Eu4Cl5F3 (P-43m) was studied in PBE, where its maximum atom-resolved spin moment equals 6.826 μB.
Within WC, Mn2AlB2 MAB phase is found to have a magnetic moment of 0.12 Bohr magnetons per atom.
delta-GaSe was studied in PBE0@PBE, where its calculated smallest valence-to-conduction band gap at the same k-point equals 2.350 eV. As measured, GaSe (P63mc) has a band gap of 3.5 eV (film, 1 layer, 77 K, scanning tunnelling spectroscopy).
Within LDA, a neutral tin-site vacancy (V_Sn) (site 2 of 2) in SnGe2 (P3m1) (24-atom supercell, Ge-rich conditions) is found to have a formation energy of 2.55 eV.
Within PW91, substitutional gallium on the silicon site (Ga_Si) (3-fold site) in Si2CGe (P3m1) (on 1 of 18 sublattice sites) (remark: doubtful: it includes the strain energy of another functional's geometry) is found to have a substitution energy of -1.17 eV.
A sheet of ZrTiPt2Se4Te4 was studied in r2SCAN, where its mean NN distance equals 2.575 Å, its out-of-plane distance between the outermost atoms equals 3.393 Å, its lattice parameter along the a axis equals 7.632 Å, its b lattice parameter equals 12.76 Å, its average distance from Ti to its 8 nearest neighbors equals 2.817 Å and its average distance from Zr to its 8 nearest neighbors equals 2.886 Å.
Within PBE, the (11-20) LaLuO3 surface (P3m1) (3.8 Å thick) is found to have an ionization energy of 4.57 eV.
Within LDA, ordered Al0.75Ga0.25Te (I-42m) (remark: doubtful: it includes the strain energy of another functional's geometry) is found to have an enthalpy of formation of -0.12 eV/atom.
the (11-20) ferroelectric LiNbO3 surface (10.3 Å thick) was studied in PBEsol, where its conduction band minimum below the vacuum level equals 3.87 eV. Measurements on LiNbO3 (R3c) find an electron affinity of 1.5 eV.
Within HSE06, a (001)-oriented film of CuAsS (~11 Å thick) is found to have a calculated VBM–CBM gap of 0.00 eV.
the (001) TiN surface (18.9 Å thick) was studied in PET-OMAD-S (machine-learned potential), where its surface energy γ equals 1.37 J m-2.
Within PBE, the (100) ZrCuSiAs surface (P4/nmm) (3.7 Å thick) is found to have a surface energy γ of 1.38 J m-2.
NbW (Cmmm) was studied in PBE, where its DOS within ~0.2 eV of E_F equals 0.609 states/eV per atom and its ⟨v_F⟩ equals 7.660 10⁵ m/s.
Substitutional sulfur on the nitrogen site (S_N) in Zr2CN (P4/mmm) (on 1 of 8 sublattice sites) was studied in PBEsol, where its DOS within ~0.4 eV of E_F equals 0.257 states/eV per atom.
the (010) alpha-TiO surface (6.1 Å thick) was studied in LDA, where its WF equals 3.10 eV. In the lab, TiO (phase not stated) shows a work function of 4.7 eV (photoemission spectroscopy).
Within PBEsol, CoNiAl2 (P4/mmm) is found to have a mean atomic volume of 11.6 Å³/atom.
Within LAK, VTaO4 (I41md) is found to have a magnetic moment of 0.33 Bohr magnetons per atom.
The (10-10) surface of wurtzite AlP (P63mc) (16.7 Å film) was studied in LDA, where its ionization energy equals 5.82 eV.
Within HSE06@PBE, the (010) surface of monoclinic NaOH (P21/m) (5.1 Å film) is found to have a calculated smallest valence-to-conduction band gap at the same k-point of 4.088 eV.
Within HSE06, the (11-20) ordered CdS0.5Se0.5 surface (P3m1) (8.4 Å thick) is found to have a conduction band minimum below the vacuum level of 3.84 eV.
the (110) MoNiSi surface (F-43m) (5.9 Å thick) was studied in SevenNet-l3i5 (machine-learned potential), where its surface energy γ equals 1.92 J m-2.
Hf substituting for Zr in ZrN (Immm) (under +3% of biaxial strain in the (110) plane, 6.25% Hf) was studied in PBEsol, where its lattice parameter along the a axis equals 3.152 Å, its b lattice parameter equals 3.315 Å, its lattice constant c equals 4.689 Å, its mean dopant–neighbour distance over the 6 closest atoms equals 2.273 Å and its per-atom volume change ΔV/V_0 equals -0.052 %.
A neutral In vacancy (4-fold site) in In2CS (R3m) (28-atom cell) was studied in PBEsol (remark: doubtful: the moment doesn't fit the electron count, so bands are partly filled on this k-mesh), where its calculated electronic gap between occupied and empty levels equals 0.000 eV.
Substitutional gold on the cadmium site (Au_Cd) (site 1 of 5) in Cd5ZnSSe5 (Cm) (with 10% gold) was studied in RPBE (remark: doubtful: the moment doesn't fit the electron count, so bands are partly filled on this k-mesh), where its total magnetization of the cell equals 0.598 μB and its maximum atom-resolved spin moment equals 0.149 μB.